DFT results

Sn3Ge2S10 (space group P-3m1), -2.4% biaxial strain in the (0001) plane, other dimensions held / rVV10 / calculated band-gap energy 0.50 eV
CaAl2Bi2 intermetallic (space group R-3m, No. 166) / WC / calculated band-gap energy 0.00 eV
magnesium mercury beryllium sulfide (MgHgBeS3) (space group Imm2, No. 44), -1.5% biaxial strain in the (001) plane / HSEsol+SOC / calculated band-gap energy 2.57 eV
Zn5SSe2Te2 (space group I4mm, No. 107) / HSE06 / calculated band-gap energy 0.00 eV
Ga4AsP3 (space group I-42m, No. 121) / B3PW91 / calculated band-gap energy 2.50 eV; vs expt.: GaP0.75As0.25 (alloy, F-43m): band gap 2.12 eV (300 K, indirect, single-crystal epitaxial film, optical measurement)
Co2Fe intermetallic (space group C2/c, No. 15), -1.2% uniaxial strain along [010] / PBEsol / calculated band-gap energy 0.00 eV
AlBAs2 (space group R3m), -1% uniaxial strain along [1-100] / LDA+SOC / calculated band-gap energy 0.27 eV
PtS (space group P42/mmc), +1.5% shear strain between [001] and [100] / HSE06 / calculated band-gap energy 1.64 eV; vs expt.: unstrained PtS (P42/mmc): optical gap 1.4 eV (at an unstated temperature, by diffuse reflectance)
cesium zirconium chloride (Cs2ZrCl6) (space group P-3m1, No. 164), +1% uniaxial strain along [1-100] / r2SCAN+D3(BJ)+SOC / calculated band-gap energy 4.03 eV; vs expt.: Cs2ZrCl6 (Fm-3m): optical gap 4.77 eV (nanostructure, UV-visible absorption onset)
LaGaZn intermetallic (space group C2/m, No. 12) / r2SCAN+D4+SOC / calculated band-gap energy 0.00 eV
As2S2Se (space group R-3m, No. 166), on the lattice of Sb2S2Se / DSH / calculated band-gap energy 0.72 eV; vs expt.: unstrained As2S2Se (amorphous): optical gap 1.79 eV (298 K, glass; edge at 15% transmission, 0.178 cm thick (absorption about 8 cm-1), optical transmission)
strontium yttrium silicide (SrYSi) (space group I4/mmm, No. 139), on the lattice of SrYGa / r2SCAN+SOC / calculated band-gap energy 0.00 eV
AlBN2 (space group P3m1, No. 156), +4.5% shear strain between [11-20] and [1-100] / HSEsol / calculated band-gap energy 5.24 eV
barium aluminum niobium oxide (Ba2AlNbO6) (space group Fm-3m, No. 225) / PBEsol / calculated band-gap energy 3.09 eV
CaAu5 (space group P6/mmm) / r2SCAN+SOC / calculated band-gap energy 0.00 eV; vs expt.: CaAu5 (AuBe5 type, F-43m): band gap 0 eV (a metal, no gap)
RbK4CuO2Se (space group P4/mmm, No. 123) / PBEsol / calculated band-gap energy 1.11 eV
strontium gold magnesium germanide (SrAu2MgGe) (space group Imm2, No. 44) / HSE06 / calculated band-gap energy 0.00 eV
Te (space group P3121, No. 152) / HSE06 / calculated band-gap energy 1.01 eV; vs expt.: band gap 0.33 eV
ZrAuIn (space group F-43m) / HSE06 / calculated band-gap energy 0.69 eV
SiHF3 (space group Cmc21, No. 36), at 4.5 GPa / rVV10 / calculated band-gap energy 8.10 eV
CsRbPb2STe2 (space group Cm, No. 8), +3.6% shear strain between [001] and [010] / PBEsol / calculated band-gap energy 0.82 eV
MgCdHgSe3 (space group Cm) / PBEsol / calculated band-gap energy 0.56 eV
barium copper oxide (Ba2CuO3) (space group Immm, No. 71), -0.5% uniaxial strain along [001] / LDA / calculated band-gap energy 0.00 eV
Hf3SSeTe4 (space group P3m1, No. 156) / HSE06 / calculated band-gap energy 0.00 eV